Simulation summary

| Formula | Space group | System | Theory | Result | observed |
|---|---|---|---|---|---|
| K₃AlSe₃ | P2₁/c | - | r2SCAN | ρ_calc 2.90 g/cc; decomposition energy (negative if stable) -21 meV per atom; cohesive energy of the solid 3.36 eV per atom | - |
| Ti2TaPt5 | Ibam | - | r2SCAN | mean atomic volume 15.7 Å³ per atom | - |
| (022̄1)-oriented La₉Al₅S₂₁ surface | R3 | - | r2SCAN | surface energy γ 0.76 J/m² | - |
| CsSrP | P4/nmm | - | HSE06 | computed electronic band gap 1.87 eV | - |
| Bi₂In₂Se₅ | P3̄m1 | - | HSE06 | computed electronic band gap 0.00 eV | - |
| monoclinic CuO | - | double counting: following, kelvin: 600 | r2SCAN+DMFT at 600 K, paramagnetic | maximum single-axis long-lived local moment of the paramagnetic phase from DMFT 0.82 μB; largest instantaneous local magnetic moment along one axis from DMFT 0.93 μB | - |
| Sc4TaRu5 | P4/mmm | (215) surface | r2SCAN+rVV10 | E_vac − E_F 3.77 eV | - |
| CuAlSeS | Cc | - | r2SCAN | computed E_g (direct) 1.89 eV | - |
| Ag₂Cd₃Cl₈ | R3̄m | - | HSE06 | computed E_g (direct) 3.73 eV | - |
| (111)-oriented Pb₃SnTe₄ surface | P4/mmm | - | r2SCAN+rVV10 | surface energy γ 0.37 J/m² | - |
| Sc₂₄Ti₈N₃₃ | Fmm2 | without spin polarization | r2SCAN | formation energy per atom -2.02 eV per atom | - |
| alpha-AgGaO2 | R-3m | - | r2SCAN, harmonic | r2SCAN-calculated lowest optical vibrational frequency at Γ (minus sign for imaginary modes) 81 1/cm; highest Γ-point phonon frequency without LO-TO splitting (r2SCAN) 670 1/cm; lowest cell-doubling phonon frequency (r2SCAN, negative if imaginary) 33 1/cm; frequency of the most unstable phonon mode from r2SCAN (negative, or 0 if all modes are stable) 0 1/cm; upper limit of the r2SCAN phonon spectrum 699 1/cm; average phonon frequency (r2SCAN) 325 1/cm | highest zone-centre phonon 674 cm⁻¹ (3-layer polytype, powder, Raman) |